[the study of a defect (r2SCAN, against HSE06's band edges)] Cu4Mo5O17 (space group P-1), N on O's site: mid-gap defect formation energy in the most favourable chemical-potential limit = 2.58 eV
[DFT (r2SCAN)] MoNiP8 (space group P-31c), (10-10) surface, no spin: E_surf = 1.1 J m⁻²
[hybrid DFT (HSE06)] InAl2P3 (space group Cc): theoretical minimum direct band gap = 2.50 eV, theoretical Eg (with SOC) = 2.29 eV
[hybrid DFT (HSE06)] Tl2BaSnTe4 (space group I-42m): theoretical minimum direct band gap = 1.00 eV, theoretical Eg (with SOC) = 0.70 eV
[DFT (r2SCAN)] Ca6Pd5 (space group Immm): calculated density = 4.95 g/cm^3, decomposition energy ΔEd (compound minus competing phases) = 28 meV per atom, atomization energy per atom = 3.62 eV atom⁻¹, DOS at the Fermi level = 0.36 per eV per atom
[r2SCAN+rVV10] CdBe2Te3 (space group Cmc21): volume = 26 Å³/atom
[hybrid DFT (HSE06)] LiIn2PSe2 (space group I-4m2): theoretical minimum direct band gap = 1.88 eV, calculated density = 4.52 g/cm^3
[G0W0 from r2SCAN] zircon-type hafnium(IV) silicate: theoretical Eg,dir − Eg (G0W0, no excitonic effects) = 0.39 eV
[evGW0] SrTiN2 (space group P4/nmm): theoretical electronic band gap = 2.3 eV; vs measured: band gap = 1.63 eV (polycrystal, optical absorption edge)
[DFT (r2SCAN)] gamma-trigermanium tetranitride (310): E_surf = 2.0 J m⁻²
[DFT (r2SCAN)] YAg6Zn6 (space group Immm): bulk modulus B0 = 100 GPa
[DFT (r2SCAN)] BaYPd8B2 (space group P6/mmm): volume = 17 Å³/atom
[r2SCAN+U] SrV3O7 (001) (space group Pmmn): Ead of H2O on a metal(loid) cation = -0.86 eV, Ead of CO on a metal(loid) cation = -0.30 eV, E_ads(CO) − E_ads(H2O) on a metal or metalloid ion = 0.56 eV
[DFT (r2SCAN)] KCoN (space group Pnma), no spin: volume = 18 Å³/atom
[DFT (r2SCAN)] Pd5Zn2P (space group Pbam): modulus of rigidity (G) = 42 GPa, elastic modulus (E) = 116 GPa
[DFT (r2SCAN)] La2Ru3Ga9 (space group Cmcm): calculated density = 8.16 g/cm^3, decomposition energy ΔEd (compound minus competing phases) = 26 meV per atom, atomization energy per atom = 4.30 eV atom⁻¹, DOS at the Fermi level = 0.49 per eV per atom
[hybrid DFT (HSE06)] Sr7ZnTi12O32 (space group Cm): formation energy from the elements = -3.2 eV atom⁻¹
[DFT (r2SCAN)] InGaSe3 (11-20) (space group P61): E_surf = 0.3 J m⁻²
[DFT (r2SCAN)] KCu4As2 (space group R-3m): particle elongation (Gibbs–Wulff construction) = 1, Wulff shape flatness = 1.35, Wulff area fraction of the main facet family = 26 %, area-weighted mean surface energy from the Wulff construction = 0.672 J m⁻², E_form (5 nm NP) = -0.129 eV atom⁻¹, sphericity Ψ of the equilibrium particle shape = 0.94
[hybrid DFT (HSE06)] NaTmTe2 (space group R-3m) (remark: 4f levels left out): theoretical electronic band gap = 1.9 eV
[DFT (r2SCAN)] chalcopyrite silver gallium disulfide (110) (space group I-42d) (remark: on (110), C next to Ga, H to S): kinetic barrier to dissociation of surface-bound CH4 with the r2SCAN meta-GGA = 1.60 eV, dissociative adsorption barrier of gas-phase CH4 (r2SCAN) = 1.499 eV, r2SCAN energy of CH4 fragments coadsorbed on neighboring sites = 0.21 eV, TS energy for CH4 bond scission calculated with the r2SCAN meta-GGA = 1.50 eV
[DFT (r2SCAN)] BaAu3Ge (112) (space group I4mm) (remark: on the Ge side of (112), O next to Ba and Ge, H to Ge): r2SCAN energy of H2O fragments coadsorbed on neighboring sites = -0.55 eV
[DFT (r2SCAN)] Li24CrNb7O32 (space group Cm): formation energy from the elements = -2.6 eV atom⁻¹
[DFT (r2SCAN)] ScPt (space group Pnma): bulk modulus B0 = 130 GPa
[r2SCAN+rVV10] Sb3O2F5 (111) (space group P2/c): E_surf = 0.4 J m⁻²
[r2SCAN+rVV10] Zn2Ge2SbAs3 (space group C2), (001) surface: E_surf = 0.8 J m⁻²
[r2SCAN+rVV10] MgCd2Se3 (space group Imm2), (010) surface: ionisation energy = 6.3 eV
[DD-r2SCANH with spin-orbit coupling] orthorhombic arsenic anhydride: theoretical electronic band gap = 5.4 eV
[DFT (r2SCAN)] lithium nitridoferrate(III) (space group Ibam): theoretical electronic band gap = 1.7 eV
[a fit to the RPA's screening (on r2SCAN's bands)] CaZn4O5 (space group P3m1): screening parameter μ = 1.35 Å⁻¹
[DFT (r2SCAN)] Na2MnAs2 (010) (space group Ibam) (remark: on (010), next to As, Mn and Na): dissociative adsorption barrier of gas-phase N2 (r2SCAN) = 2.90 eV, kinetic barrier to dissociation of surface-bound N2 with the r2SCAN meta-GGA = 3.04 eV, TS energy for N2 bond scission calculated with the r2SCAN meta-GGA = 2.902 eV, r2SCAN energy of N2 fragments coadsorbed on neighboring sites = 1.24 eV
[r2SCAN+rVV10] CaCuP (space group P63/mmc): calculated density = 4.11 g/cm^3, decomposition energy ΔEd (compound minus competing phases) = -125 meV per atom, atomization energy per atom = 4.30 eV atom⁻¹, DOS at the Fermi level = 0.04 per eV per atom